DFT results

Task: estimate the PBEsol result for ZrVF₆ [I4/mmm].
Answer: ΔHf -3.3 eV atom⁻¹

Task: estimate the PBE result for lanthanum yttrium oxide [P3m1].
Answer: volume 15 Å^3/atom

Task: estimate the PBE result for Ca2TiSiO6 [Fm-3m] (+2.4% uniaxial strain along [001]).
Answer: crystallographic density Dx 3.949 g/cm³, mean nearest-neighbor separation 1.978 Å, smallest first-neighbour distance of titanium 1.938 Å, distance from Ti to its farthest first-shell neighbor 1.993 Å and average lateral strain -0.616 %

Task: estimate the PBEsol result for BeCe₂As₂Te [P6̄m2] (at 6 GPa).
Answer: lattice constant a 4.232 Å, cell length c 10.60 Å, crystallographic density Dx 5.721 g/cm³, mean nearest-neighbor separation 2.457 Å, smallest first-neighbour distance of beryllium 2.016 Å and distance from Be to its farthest first-shell neighbor 2.016 Å

Task: estimate the GFN1-xTB (tight binding) result for 4H-Ge [P63/mmc].
Answer: bulk modulus B0 70 GPa
When Ge (diamond, Fd-3m) is measured, the bulk modulus is 75 GPa (single crystal, adiabatic).

Q: What does PBE give for AIS [Pmm2] (remark: doubtful: it includes the strain energy of another functional's geometry)?
A: The energy difference ΔE with respect to the I4̄2d ordered configuration is 9.921 meV/atom.

Task: estimate the SevenNet-0 (machine-learned potential) result for Li₂RbBiI₆ [Fm3̄m].
Answer: bulk modulus B0 21 GPa

Task: estimate the revPBE+D3(BJ) result for SrGa₂As₂ [P2₁/c] (-2% biaxial strain in the (001) plane).
Answer: electron effective mass 0.30 mₑ

Q: What does r2SCAN give for CsYV2O7 [Pmc21]?
A: The largest on-site spin moment is 0.000 μ_B.

Q: What does PBE+U give for Pb3CoIrO6 [R-3c]?
A: The largest on-site spin moment is 2.640 μ_B.

Q: What does PBEsol give for InGaS2 [I222] (on the lattice of InGaSe2) (remark: doubtful: the gap is so narrow that the bands may be inverted)?
A: The electron effective mass is 0.39 mₑ.

Q: What does PBEsol give for Ti₆CN₅ [C2/m] (+1% biaxial strain in the (100) plane)?
A: The mean density of states in a window of roughly ±0.4 eV centred on EF is 0.364 states/eV per atom, the strain energy per atom is 3.364 meV/atom and the avg. in-plane stress (+ = tension) is 5.692 GPa.

Q: What does PBEsol give for In2Ga4P5As [Cm] (-2.4% uniaxial strain along [100])?
A: The harmonic mean of the directional hole effective masses is 0.205 mₑ, the strain energy per atom is 4.733 meV/atom and the uniaxial tensile stress (negative in compression) is -2.736 GPa.

Q: What does PBE give for vanadia [C2/m] (on the lattice of Ta2O5)?
A: The lowest ω_opt(Γ) (< 0 if imaginary) is -134.6 1/cm.

Q: What does PBE give for KLiTe [P4/nmm] (-2% biaxial strain in the (001) plane)?
A: The volume is 30 Å^3/atom.
In the lab, unstrained KLiTe (P4/nmm) shows a volume of 30.12 Å³/atom (diffraction).

Task: estimate the PBEsol result for periclase (magnesia).
Answer: bulk modulus B0 161 GPa
Experiment gives MgO (Fm-3m) a bulk modulus of 162.8 GPa (periclase, 298 K, adiabatic, Voigt-Reuss-Hill average).